* Ga2Ge2Se5 in P-3m1: DFT (LDA) volume 20.8 Å³/atom
* Ca2CuO6Os in Fm-3m: MACE-MPA-0 (machine-learned potential) volume 12.3 Å³/atom
* IrMnNbNi in Pmm2, +0.5% axial strain in the [100] direction: MACE-MPA-0 (machine-learned potential) volume 14.3 Å³/atom
* Pt2Se6Ti in P-3m1, +2.4% axial strain in the [1-100] direction: PBE+D3(BJ) volume 20.6 Å³/atom
* HfTaMoC3 in P3m1: DFT (PBEsol) volume 11.0 Å³/atom
* La2FeAlO6 in Fm-3m, at 2.5 GPa: PBEsol+U volume 11.2 Å³/atom
* hcp Re in P63/mmc: DFT (LDA) volume 14.2 Å³/atom [experiment: volume = 14.71 Å³/atom (diffraction)]
* CuKN2Nb in P-4m2: SevenNet-0 (machine-learned potential) volume 17.3 Å³/atom